Simulation summary

formula	symmetry	system	observed	theory	remark	result
monoclinic SnCuAg2	P2_1/m, monoclinic	(100) biaxial strain, ε = +3%	-	DFT-LDA	-	density of states at the Fermi level 0.266 states/eV per atom; energy relative to the unstrained cell 10.49 meV/atom; mean in-plane stress, positive in tension 3.299 GPa
Ta2VC2	R-3m	-	-	WC	-	density of states at the Fermi level 0.338 states/eV per atom
trigonal GaInNAs	P3m1, trigonal	uniaxial strain ε = +3.6% along [1-100]	-	revTPSS	-	density of states at the Fermi level 0.350 states/eV per atom
trigonal Al2Mo4CO	P-3m1, trigonal	-	-	GGA-PBEsol	-	density of states at the Fermi level 0.761 states/eV per atom
tetragonal SnBaO2S	P4/mmm, tetragonal	external pressure of 5 GPa	-	GGA-PBE	-	density of states at the Fermi level 0.110 states/eV per atom
tetragonal Co4Mn4CN	P4/mmm, tetragonal	external pressure of 1.5 GPa	-	DFT-LDA	-	density of states at the Fermi level 1.234 states/eV per atom; spin polarisation near the Fermi level -20.39 %; largest spin moment on one atom 1.291 μB
rhombohedral ordered In0.5Ga0.5Sb0.5As0.5	R3m, rhombohedral	-	-	vdW-DF-C09	-	density of states at the Fermi level 0.096 states/eV per atom
trigonal ordered Sn0.5Ge0.5Se2	P-3m1, trigonal	-	-	DFT-LDA	-	density of states at the Fermi level 0.220 states/eV per atom
orthorhombic ordered FeSe0.75Te0.25	Pmm2, orthorhombic	(001) biaxial strain, ε = +2%	-	GGA-PBEsol	-	density of states at the Fermi level 1.063 states/eV per atom; largest spin moment on one atom 2.076 μB; mean in-plane stress, positive in tension 2.692 GPa
orthorhombic MoIrO4	Cmmm, orthorhombic	-	-	r²SCAN+rVV10	not the ground state	density of states at the Fermi level 0.191 states/eV per atom; spin polarisation near the Fermi level 46.98 %; largest spin moment on one atom 0.768 μB
HfN	P-6m2	-	-	AM05	-	density of states at the Fermi level 0.885 states/eV per atom; mean Fermi velocity 3.205 10⁵ m/s
cubic TiCoLa2O6	Fm-3m, cubic	-	TiCoLa2O6 (P21/c): ordered moment = 2.88 μB (for Co, 1.5 K, neutron powder diffraction)	GGA-PBEsol	-	density of states at the Fermi level 0.213 states/eV per atom; spin polarisation near the Fermi level 99.99 %; largest spin moment on one atom 0.859 μB